DFT results

With PBE+D3, we obtain for the (010) face of SiCO4 (Cc) (11.7 Å thick layer) an IP of 8.5 eV.

With PBE+D3(BJ), we obtain for a two-dimensional crystal of arsenic tritelluride (C2/m) (thickness of 3 layers) an electron affinity (EA) of 4.2 eV.

Calculations on MnFePdNi (Ama2) with PET-OMat-S (machine-learned potential) (remark: without LO-TO splitting) yield a highest-frequency Γ mode without LO–TO splitting of 264 cm^-1.

With PW91, we obtain for ferroelectric LiNbO3 (R3c) a volume per atom of 11 A^3/atom. Measurements on it find a volume of 10.62 Å³/atom (300 K, diffraction).

With GGA-PBE, we obtain for the (11-20) face of ordered Mg0.25Cd0.75S0.5Te0.5 (R3m) (10.8 Å thick layer) (remark: doubtful: it includes the strain energy of another functional's geometry) a specific surface energy of 0.2 J/m².

Calculations on the point defect V_Zr^× in gamma-zirconium monohydride (32-atom cell, Zr-rich growth conditions) with PET-OMAD-S (machine-learned potential) yield a defect formation enthalpy ΔHf of 2.4 eV.

Calculations on SnSb2S2Te2 (R-3m) with r2SCAN meta-GGA (remark: doubtful: the average over energy may be far from the value at the Fermi level itself, and can even change the other way) yield a near-Fermi-level density of states (DOS, window half-width ≈ 0.4 eV) of 0.346 states/eV per atom.

With GGA-PBE, we obtain for the point defect In_Li^× (next to 4 In and 4 Li) in Li2NiIn (F-43m) (relative to the pure elements, supercell of 32 atoms) (remark: doubtful: it includes the strain energy of another functional's geometry) a defect formation enthalpy ΔHf of 0.8 eV.

Calculations on a two-dimensional crystal of HfNbS4 (P2/m) (layer number N = 1) with GGA-PBEsol (remark: doubtful) yield a near-Fermi-level density of states (DOS, window half-width ≈ 0.2 eV) of 0.408 states/eV per atom.

With GGA-PBE, we obtain for the point defect Ru_Fe (next to 4 Fe and 8 Ni) in Fe3CoNi2 (P4/mmm) (8.33% Ru doping, +1% biaxial strain in the (001) plane) an a of 2.542 Å, a unit cell dimension c of 10.66 Å, an average distance from the impurity site to the 12 nearest atoms of 2.553 Å and a volumetric strain based on volume per atom of 0.830 %.

Calculations on the (10-10) face of dinickel phosphide (P-62m) (10.1 Å thick layer) with DFT-LDA (remark: doubtful: it includes the strain energy of another functional's geometry) yield a specific surface energy of 1.7 J/m².

Calculations on the (001) surface of ZrPt (Cmcm) (12.8 Å film) with GGA-PBEsol yield a near-Fermi-level density of states (DOS, window half-width ≈ 0.2 eV) of 0.717 states/eV per atom.

Calculations on the point defect In_Pt (4-fold site) in jacutingaite (Pt2HgSe3) (substitution level 1/12) with GGA-PBEsol (remark: doubtful: it includes the strain energy of another functional's geometry) yield a substitution energy E_sub of 0.3 eV.

With GGA-PBE, we obtain for MoW2O9 (Cmmm) an avg. distance from Mo to its 6 NNs of 1.911 Å.

With r2SCAN meta-GGA, we obtain for the (110) face of cadmium(II) oxide (F-43m) (9.0 Å thick layer) a computed band gap Eg of 0.7 eV. Measurements on CdO (Fm-3m) find an optical gap of 2.29 eV (polycrystal, direct, Burstein-shifted, electron concentration 0.9 to 1.6e20 cm-3, photocurrent quantum yield spectra).

With SevenNet-l3i5 (machine-learned potential), we obtain for the point defect Li_Mn in Mn2Co4TlGa (R-3m) (substitution level 1/8) a substitution energy E_sub of 0.5 eV.

Calculations on a (100) film of WGeSi (about 8 Å thick, with Ta for the outermost Ge) with DFT-LDA yield a near-Fermi-level density of states (DOS, window half-width ≈ 0.2 eV) of 0.693 states/eV per atom.

With SevenNet-0 (machine-learned potential), we obtain for rutile zinc difluoride a volume per atom of 12 A^3/atom. As measured, it has a volume of 11.56 Å³/atom (diffraction).

With r2SCAN meta-GGA, we obtain for ordered Ba2Zr0.5Ti0.5SnO6 (I4/mmm) (remark: doubtful) an electron band mass of 0.45 m_e.

Calculations on Li7ZnSi4 (R3m) (two dopants in close proximity) with GGA-PBEsol yield a near-Fermi-level density of states (DOS, window half-width ≈ 0.4 eV) of 0.196 states/eV per atom.

Calculations on the (11-20) face of KYS2 (R-3m) (6.1 Å thick layer) with r2SCAN+D3(BJ) yield a computed band gap Eg of 2.2 eV. As measured, KYS2 (R-3m) has a band gap of 4.01 eV (doped, band edge in photoluminescence excitation).

Calculations on the (110) face of niobium monoxide (Pm-3m) (4.0 Å thick layer) with GGA-PBEsol yield a specific surface energy of 2.9 J/m².

With HSE06 hybrid DFT, we obtain for the (110) face of rock-salt barium sulphide (11.4 Å thick layer) an IP of 4.3 eV. When BaS (cubic, Fm-3m) is measured, the ionisation energy is 4.9 eV (298 K, photoelectric threshold).

Calculations on the (100) surface of CaNiGeH (P4/nmm) (3.9 Å film) with MS2 (remark: doubtful: it includes the strain energy of another functional's geometry) yield a specific surface energy of 1.1 J/m².

Calculations on the (110) face of Ni2InSn (Fm-3m) (4.5 Å thick layer) with GGA-PBE (remark: doubtful) yield a near-Fermi-level density of states (DOS, window half-width ≈ 0.2 eV) of 0.573 states/eV per atom.

Calculations on CoAu3 (Pm-3m) with SevenNet-0 (machine-learned potential) (remark: not the ground state) yield a volume per atom of 17 A^3/atom.

Calculations on Hf2ZrSe6 (C2/m) with PBE0@PBE yield a computed minimum direct energy gap of 1.833 eV.

Calculations on the point defect Zr_Nb in Ti5NbN6 (P-3m1) (substitution level 1/4) with PET-OMat-S (machine-learned potential) yield a substitution energy E_sub of -1.5 eV.

With GGA-PBE, we obtain for the (100) face of Mo2CoS4 (C2/m) (16.9 Å thick layer) a specific surface energy of 2.3 J/m².

With r2SCAN meta-GGA, we obtain for the (11-20) surface of TiAl (P-6m2) (8.6 Å film) a workfunction of 3.4 eV.

Calculations on ordered Hf1.5Ti0.5CN (P4mm) with PET-OMAD-S (machine-learned potential) yield a bulk modulus of 244 GPa.

Calculations on a two-dimensional crystal of ordered Sn0.5Ge0.5S2 (P2/m) (thickness of 2 layers) with HSE06@PBE yield a computed band gap Eg of 1.6 eV.